* VTa4C5 [No. 139], P incorporated on the C sublattice (next to 6 Ta), 1 in 25: GAM (remark: doubtful: the cells may differ in a second way, such as a distortion that only some of them made, so their differences needn't come from the stated change) density of electronic states g(E) within roughly 0.4 eV on either side of the Fermi level 0.411 states/eV per atom
* Ba2SrS3 [P-3m1], (10-10) surface, 7.6 Å film: AM05 ionization energy 4.29 eV
* FeF2, (001) film, about 10 Å thick, with Br for the outermost F: PBEsol magnetic moment 1.33 μ_B/atom
* Bi2FeF8 [No. 12], (001) slab, 8.8 Å film: r2SCAN CBM depth below vacuum 1.90 eV
* ZnIr3La2Ge4 [No. 21], neutral Ir vacancy (5-fold site), 30-atom cell: mBEEF density of electronic states g(E) within roughly 0.4 eV on either side of the Fermi level 0.517 states/eV per atom
* CuBa2Si2O7 [No. 113]: PBEsol+SOC maximum spin magnetic moment on a single atom 0.606 μ_B, max. abs. orbital moment on a single atom 0.060 μ_B
* Ag3Nb [No. 225]: PBEsol density of electronic states g(E) within roughly 0.4 eV on either side of the Fermi level 0.511 states/eV per atom, polycrystalline shear modulus in the Voigt-Reuss-Hill approximation 38.56 GPa, Hill-averaged Young's modulus 106.6 GPa, ΔH_mix from the Im-3m end members Nb and Ag 298.5 meV atom⁻¹, Hill-averaged Poisson ratio 0.382
* Ir2Ba2BGe2 [No. 12]: PET-OMAD-S (machine-learned potential) bulk modulus B0 55 GPa
* Pt10AlTiP2 [No. 139]: PBEsol+DMFT largest local d moment surviving at long times in the paramagnet 0.186 μ_B, max. instantaneous d moment 1.544 μ_B, mass enhancement factor 1.060
* AlIn6ScN8 [No. 12], neutral In vacancy (site 2 of 3), 32-atom cell, from the pure elements: PBEsol (remark: doubtful) energy of formation 4.45 eV
* TaAlMg2N4 [No. 31], C incorporated on the N sublattice (site 3 of 3), 1 in 16: r2SCAN0 theoretical energy of the lowest unoccupied state relative to the highest occupied state 2.733 eV, total spin magnetic moment of the cell 1 μ_B, maximum spin magnetic moment on a single atom 0.345 μ_B
* CdI2-type CoBr2, 2D form, 4 layers: HSE12 theoretical VBM–CBM gap 4.23 eV; vs experimental value: CoBr2 (P-3m1): band gap 3.0 eV (film, 1 layer, scanning tunnelling spectroscopy)
* NbTa10 [No. 12], (001) slab, 14.2 Å film: rev-vdW-DF2 density of electronic states g(E) within roughly 0.2 eV on either side of the Fermi level 1.188 states/eV per atom
* AgFeKF6 [No. 5], (100) slab, 5.9 Å film: PBEsol ionization energy 6.90 eV
* ScRhPtSn [I-4m2], (100) surface, 8.4 Å film: r2SCAN+D3(BJ) surface energy 1.85 J/m²
* SiO2, thin (10-11)-oriented layer, about 14 Å thick, with S for the outermost O: HISS CBM depth below vacuum 4.76 eV